First-principles data

Compound  Space group  System  expt.  Theory  Remark  Result
ScBiS2  P1, no. 1  neutral H interstitial, 32-atom cell, from the pure elements  -  PET-OMAD-S (machine-learned potential)  -  formation energy -0.02 eV
Ru7IrSi8  Fmmm, no. 69  neutral vacant Ru site (site 3 of 3), 32-atom cell  -  PBEsol  doubtful  density of states within about 0.4 eV of the Fermi level 0.198 states/eV per atom
CuSn4 (100) surface  P4/nbm, no. 125  12.6 Å film  -  LDA  doubtful: this method may have relaxed the cell to another structure than the given one  density of states within about 0.2 eV of the Fermi level 0.429 states/eV per atom
monoclinic RhBi2 (001) surface  -  6.2 Å film  -  r2SCAN  -  work function 3.86 eV
NbWV2S8  Imm2, no. 44  P-for-S substitution (site 2 of 4), 1 in 16  -  HSE06+D3(BJ)  -  substitution energy 1.70 eV
Mg3Ti5BiO15  P1, no. 1  far pair  -  HISS  -  theoretical widest gap near the Fermi level 2.470 eV; theoretical gap between filled and empty levels 2.470 eV
MgSc4C2S  P-6m2, no. 187  neutral vacant Sc site (6-fold site), 32-atom cell  -  r2SCAN+rVV10  -  density of states within about 0.4 eV of the Fermi level 0.335 states/eV per atom
ScHfTe4  P2/m  Ti substituting for Hf, 1 in 4  -  GAM  -  density of states within about 0.4 eV of the Fermi level 0.405 states/eV per atom
MgNd2Ni2 (100) surface  P4/mbm, no. 127  3.7 Å film  -  LDA+U  -  net magnetic moment 1.28 μB per atom
YVO3  Pnma  -  volume 11.14 Å³/atom (diffraction)  PBEsol  -  volume 10.9 Å³ per atom
CoPt7Ge4  Pm  -  -  SOGGA  doubtful: it includes the strain energy of another functional's geometry  energy of mixing from Co2Ge and Pt2Ge in the Pnma structure 41.69 meV/atom
HfNb2P (010) surface  Cmcm, no. 63  14.7 Å film  -  r2SCAN+SOC  -  density of states within about 0.2 eV of the Fermi level 0.622 states/eV per atom
Nb2MoAl3N6  P3m1, no. 156  neutral H interstitial, 48-atom cell  -  r2SCAN+rVV10  doubtful: the cells may differ in a second way, such as a distortion that only some of them made, so their differences needn't come from the stated change  density of states within about 0.4 eV of the Fermi level 0.345 states/eV per atom
Ba3In2Bi4  C2/m, no. 12  -  -  PET-OMAD-S (machine-learned potential)  -  lowest optical phonon at the zone centre (negative if imaginary) 21.34 cm⁻¹
Ni2AgIn  P-3m1, no. 164  -  -  PET-OMat-S (machine-learned potential)  -  shear modulus (Hill average) 40.22 GPa; Young's modulus (Hill average) 107.0 GPa; elastic constant C11 174.8 GPa; elastic constant C12 87.80 GPa; elastic constant C13 60.99 GPa; elastic constant C33 176.1 GPa
Ti6CoIn2  P-62m, no. 189  Pb-for-In substitution, 1 in 6  -  r2SCAN  -  density of states within about 0.4 eV of the Fermi level 1.129 states/eV per atom